First-principles data

monoclinic ordered Zn1.5Mg1.5N2 (space group P2/m) by PBEsol -> conduction-band effective mass 0.20 m_e
rhombohedral thallium hexafluoroarsenate (space group R-3) by PBEsol -> mean atomic volume 15.3 Å3/atom
WMoIrCoCu4 (space group Amm2) by PBEsol -> density of electronic states g(E) within roughly 0.2 eV on either side of the Fermi level 0.960 states/eV per atom
trigonal In2Ga3AlN6 (space group P3m1), ε_biax = +1.6% in the (11-20) plane by GFN1-xTB (tight binding) -> E_strained − E_unstrained 3.848 meV atom⁻¹, mean in-plane stress σ∥ (positive = tensile) 2.656 GPa
rhombohedral ScCdInO4 (space group R3m) by PBE -> conduction-band effective mass 0.26 m_e
tetragonal ordered Hf0.5Zr0.25Ti0.25O2 (space group P-42m), ε_biax = -1.5% in the (001) plane by PET-OMAD-S (machine-learned potential) -> mean atomic volume 10.4 Å3/atom
trigonal bismuth triiodide (space group P-31m) by PET-OMAD-S+D3(BJ) (machine-learned potential) -> Voigt–Reuss–Hill shear modulus 8.36 GPa, isotropic Young's modulus in the Voigt–Reuss–Hill (VRH) scheme 21.57 GPa, elastic modulus C11 30.65 GPa, elastic modulus C12 10.54 GPa, elastic modulus C13 11.16 GPa, elastic modulus C33 26.64 GPa
tetragonal zirconium oxysulfide (space group P4/nmm), uniaxially strained by -3% along [110], zero transverse strain by PBE0 -> calculated band gap Eg 2.07 eV
SnSSe (space group Cc) by GW (G₀W₀@PBE) -> calculated band gap Eg 2.01 eV [experiment: SnSSe (alloy, P-3m1): band gap 1.59 eV (nanostructure, diffuse reflectance)]
hexagonal TaWS4 (space group P-6m2), ε_biax = +1% in the (0001) plane by rev-vdW-DF2 -> density of electronic states g(E) within roughly 0.2 eV on either side of the Fermi level 0.399 states/eV per atom, E_strained − E_unstrained 3.270 meV atom⁻¹, mean in-plane stress σ∥ (positive = tensile) 2.719 GPa
orthorhombic BiNbTe4 (space group Imma), ε_biax = -1% in the (010) plane by r2SCAN -> longest Te bond length in the first coordination shell 3.365 Å, lattice strain Δd/d0 of the (010) planes 1.276 %
orthorhombic GdNiGa2 (space group Cmmm) by PET-OMat-S (machine-learned potential) -> ΔEf -0.63 eV/atom
tetragonal TiSn3O8 (space group I-42m) by LAK -> mean atomic volume 11.2 Å3/atom
hexagonal ordered W0.5Mo0.5N (space group P63/mmc), ε_biax = +1.5% in the (0001) plane by PBEsol -> calculated band gap Eg 0.00 eV
trigonal MnPdAsCl (space group P3m1), under 4 GPa pressure by PBE (remark: doubtful) -> density of electronic states g(E) within roughly 0.2 eV on either side of the Fermi level 0.290 states/eV per atom, spin polarization around the Fermi energy -18.74 %
PdPtGeSi (space group Pm), -3% biaxial strain in the (100) plane by PET-MAD-S 1.6 (machine-learned potential) -> mean atomic volume 15.2 Å3/atom
monoclinic ordered In0.5Ga1.5O3 (space group Cm), ε_biax = +3% in the (010) plane by MACE-MPA-0 (machine-learned potential) -> E_strained − E_unstrained 16.89 meV atom⁻¹, mean in-plane stress σ∥ (positive = tensile) 7.349 GPa
trigonal AuNiPdSn (space group P3m1), ε_biax = -3% in the (11-20) plane by PBE -> mean atomic volume 18.4 Å3/atom
rhombohedral InSbI6 (space group R3) by PET-MAD-S 1.6+D3(BJ) (machine-learned potential) -> bulk modulus 13 GPa
B2 TiZn by PW91 -> mean atomic volume 15.3 Å3/atom
rhombohedral ordered Ge0.5Sn0.5N (space group R-3m), under 7.5 GPa pressure by MACE-MPA-0 (machine-learned potential) -> mean atomic volume 12.9 Å3/atom
CdHgSeTe (space group Pmm2) by PET-OMat-S (machine-learned potential) -> Voigt–Reuss–Hill shear modulus 13.65 GPa, isotropic Young's modulus in the Voigt–Reuss–Hill (VRH) scheme 36.52 GPa, Poisson's ratio (Hill) 0.338, longitudinal sound speed in the polycrystalline material 2.940 km/s, polycrystalline transverse sound velocity 1.455 km/s, Debye temperature from elastic wave velocities 150.9 K
CsCl-type CaHg (space group Pm-3m) by r2SCAN (remark: doubtful) -> density of electronic states g(E) within roughly 0.2 eV on either side of the Fermi level 0.604 states/eV per atom, average Fermi velocity 7.674 10⁵ m/s
trigonal ordered Mg0.5Hg0.5Te (space group P3m1) by PBE -> elastic modulus C33 57.99 GPa, elastic modulus C44 9.90 GPa, Poisson's ratio (Hill) 0.340, longitudinal sound speed in the polycrystalline material 2.995 km/s, polycrystalline transverse sound velocity 1.475 km/s, Debye temperature from elastic wave velocities 149.8 K